Calculated properties

With HSE06 hybrid DFT, we obtain for CdZnSi2As4 [I-4] a calculated band gap of 1.7 eV.
With HSE06 hybrid DFT, we obtain for KNH2 [P21/m] a calculated band gap of 3.6 eV.
With r2SCAN meta-GGA, we obtain for Zr7Sn16TcO48 [P-31m] a calculated band gap of 2.1 eV.
Calculations on In9AlSb2As8 [P-4] with r²SCAN+rVV10 yield a calculated band gap of 0.3 eV.
With r2SCAN meta-GGA, we obtain for MgZrRh2 [P4/mmm] a calculated band gap of 0.0 eV.
Calculations on CoV3O9 [C2/c] with HSE06 hybrid DFT yield a calculated band gap of 3.1 eV.
Calculations on CoAl2O4 spinel with HSE06 hybrid DFT yield a calculated band gap of 5.1 eV. Measurements on CoAl2O4 (Fd-3m) find a band gap of 3.9 eV (powder, nanostructure, diffuse reflectance).
With G0W0 with spin-orbit coupling, we obtain for CsZnIn2As3 [P42/mmc] a calculated band gap of 0.3 eV.
With HSE06 hybrid DFT, we obtain for TmLuCl6 [R-3] (remark: 4f levels left out) a calculated band gap of 6.2 eV.
With HSE06 hybrid DFT, we obtain for Li2CaHf2N4 [R-3m] a calculated band gap of 2.0 eV.
With HSEsol, we obtain for Zn29PtTe24S6 [C2] (without spin polarization) a calculated band gap of 0.6 eV.
With HSE06 hybrid DFT, we obtain for Mg2P7Br [P-31m] a calculated band gap of 3.1 eV.
Calculations on Bi8AuSc7(BO3)16 [P-1] with r²SCANh yield a calculated band gap of 2.8 eV.
Calculations on Mg2Sc7InTiTe14Se2 [R3m] with r²SCAN+rVV10 yield a calculated band gap of 0.2 eV.
Calculations on PbIn16Se7S16 [P1] with HSEsol yield a calculated band gap of 2.0 eV.
Calculations on Ac3SbAsN [P21/c] with HSE06 hybrid DFT yield a calculated band gap of 0.8 eV.
Calculations on TlSbTeO6 [P-31c] with r2SCAN meta-GGA yield a calculated band gap of 2.3 eV.
With HSE06 hybrid DFT, we obtain for RbTaO3 [R3m] a calculated band gap of 3.9 eV.
Calculations on InClF2 [C2221] with HSE06 hybrid DFT yield a calculated band gap of 4.2 eV.
With HSE06 hybrid DFT, we obtain for CsYSe2 [P63/mmc] a calculated band gap of 2.7 eV.
With G0W0 with spin-orbit coupling, we obtain for LiCdTeCl [I212121] a calculated band gap of 3.6 eV.
With HSE06 hybrid DFT, we obtain for Cd2Ni(BF4)2F6 [P-3] a calculated band gap of 4.1 eV.
With HSE06 hybrid DFT, we obtain for orthorhombic LaScO3 a calculated band gap of 5.9 eV. When it is measured, the band gap is 6.0 eV (onset of optical conductivity).
With DFT (PBEsol), we obtain for Sc3Ti3C5 [Cm] a calculated band gap of 0.0 eV.